Rb2Ca2AsSb (P4mm) (+1% biaxial strain in the (001) plane) was studied in DFT (LDA), where its volume equals 36 Å³/atom.
Within SevenNet-0 (machine-learned potential), RuIrCo (P3m1) is found to have a volume of 13 Å³/atom.
BaCuTiO4 (I4mm) (pressurized to 4 GPa) was studied in DFT-PBEsol, where its volume equals 12 Å³/atom.
Within MACE-MPA-0 (machine-learned potential), RhNiAl2 (P4/mmm) (uniaxially strained by +1.2% along [001]) is found to have a volume of 13 Å³/atom.
RbCrF5 (P1) was studied in PBE+U, where its volume equals 17 Å³/atom.
In4NSb3 (P3m1) was studied in DFT-PBEsol, where its volume equals 29 Å³/atom.
CdZn5S3Se3 (P3m1) was studied in DFT-PBE, where its volume equals 23 Å³/atom.
Within PET-OMat-S (machine-learned potential), MnCoPt3Ni3 (P-4m2) is found to have a volume of 13 Å³/atom.
GeBi2Sb2Te7 (P3m1) was studied in rev-vdW-DF2, where its volume equals 32 Å³/atom.
Within DFT-PBE, Au2PbP2 (Cmcm) is found to have a volume of 22 Å³/atom. Experiment gives it a volume of 20.64 Å³/atom (diffraction).
Within DFT-PBEsol, InTaAs2O (C2/m) (pressurized to 12 GPa) is found to have a volume of 18 Å³/atom.
Within DFT-PBE, Mo3Sb2 (R-3m) is found to have a volume of 20 Å³/atom.
Within DFT (r2SCAN), Ba2AuSbSe4 (Pmmm) is found to have a volume of 32 Å³/atom.
HfZrO4 (HZO) (R-3m) was studied in DFT (r2SCAN), where its volume equals 11 Å³/atom.
Within DFT-PBEsol, LuTaO4 (lutetium tantalate) (P-4m2) (pressurized to 4.5 GPa) is found to have a volume of 11 Å³/atom. When LuTaO4 (P2/c) at ambient pressure is measured, the volume is 11.92 Å³/atom (diffraction).
Within DFT-PBE, YSc3In2N6 (Cm) (uniaxially strained by -2.25% along [100]) is found to have a volume of 12 Å³/atom.